Computed values

compound  space group  system  lab value  functional  remark  result
Ga<sub>2</sub>AgLa  R-3m  -  -  PBEsol  -  C<sub>13</sub> 52.18 GPa; C<sub>33</sub> 85.70 GPa; C<sub>44</sub> 46.43 GPa; intraband plasma frequency ω<sub>p</sub> (isotropic average) 4.280 eV; basal-plane Drude plasma energy ħω_p 4.548 eV; ħω_p,c 3.687 eV
OsRuAs4  P2/m  -  -  r2SCAN  -  min. optical phonon freq. at Γ (imag. as negative) 137.9 cm-1; mean phonon thermal conductivity κ<sub>ph</sub> at a temperature of 300 K 28.87 W m-1 K-1; mean κ<sub>lat</sub> of the monoisotopic crystal at T = 300 K 30.38 W m-1 K-1
Nb<sub>2</sub>O<sub>2</sub>I<sub>3</sub>Br  P1  -  -  rVV10  -  V/N 26.4 Å³ per atom
Pd<sub>8</sub>Nb<sub>3</sub>Ti  Immm  -  -  r2SCAN+SOC  doubtful: it includes the strain energy of another functional's geometry  E<sub>form</sub> -0.47 eV/atom
CuLa<sub>2</sub>Si  Pmmm  -  -  HSE06  doubtful  mean carrier speed at the Fermi energy 4.507 10⁵ m/s
CaRu2S2O4  C2  -  -  PBEsol  doubtful: the cell and its end members may not have kept one structure  mixing energy relative to CaRu<sub>2</sub>O<sub>6</sub> and CaRu<sub>2</sub>S<sub>6</sub> in the P-31m structure 103.8 meV per atom
HgCuAgSiSe<sub>4</sub>  I-4  -  -  HSE06  -  m<sub>e</sub>* 0.11 m_e
NbNiSi  P4/nmm  -  -  PBEsol  -  V/N 13.3 Å³ per atom
ZrBaS<sub>3</sub>  R-3c  -  -  r2SCAN  -  E<sub>form</sub> -2.16 eV/atom
pyrochlore V<sub>2</sub>Lu<sub>2</sub>O<sub>7</sub>  -  P = 12 GPa  V2Lu2O7 (Fd-3m) at ambient pressure: ordered moment = 0.97 μB (powder, for V, 5 K, SQUID saturation moment per V)  r2SCAN-L  -  average DOS within approximately ±0.4 eV of the Fermi level 0.286 states/eV per atom; spin polarisation in the vicinity of the Fermi level 99.00 %; maximum spin magnetic moment on a single atom 0.975 Bohr magnetons
Sr<sub>3</sub>NF<sub>3</sub>  P2<sub>1</sub>/m  same cell size and shape as Ba<sub>3</sub>NF<sub>3</sub>  -  PET-MAD-S 1.6 (machine-learned potential)  without LO-TO splitting  maximum zone-center phonon frequency (no LO-TO splitting) 385 cm-1
Ir<sub>5</sub>V<sub>3</sub>  Amm2  -  -  optB86b-vdW  -  calculated electronic band gap 0.00 eV
GaCd<sub>3</sub>In<sub>2</sub>Zn<sub>2</sub>Sr<sub>2</sub>  C2  -  -  r2SCAN  -  V/N 24.5 Å³ per atom
B2 RuV  -  (111) in-plane biaxial strain of -2%  -  HISS  -  average DOS within approximately ±0.2 eV of the Fermi level 0.880 states/eV per atom; mean carrier speed at the Fermi energy 5.113 10⁵ m/s; strain energy per atom -5.069 meV per atom; average of the two in-plane principal stresses (tension taken as positive) -4.959 GPa
PbSi<sub>3</sub>Ge<sub>4</sub>  R3m  -  -  PET-MAD-S 1.6 (machine-learned potential)  metallic, and in good metals electrons carry most of the heat; the lattice part leaves out scattering by electrons, so may be too high  min. optical phonon freq. at Γ (imag. as negative) 37.10 cm-1; mean phonon thermal conductivity κ<sub>ph</sub> at a temperature of 300 K 14.79 W m-1 K-1; κ<sub>L</sub> perpendicular to c at 300 K 20.23 W m-1 K-1; c-axis phonon thermal conductivity κ<sub>ph</sub> at T = 300 K 3.915 W m-1 K-1; mean κ<sub>lat</sub> of the monoisotopic crystal at T = 300 K 17.44 W m-1 K-1
Ta<sub>4</sub>GeSn<sub>3</sub>  Cm  -  -  r2SCAN  -  average DOS within approximately ±0.2 eV of the Fermi level 0.668 states/eV per atom